How well do first-principles methods describe aluminate sodalite Sr4Al6WO16 (I-43m)?

### Volume
| source | value | notes |
|---|---|---|
| r²SCAN | 16.04 Å³/atom | calculated |
| expt. | 15.48 Å³/atom | diffraction |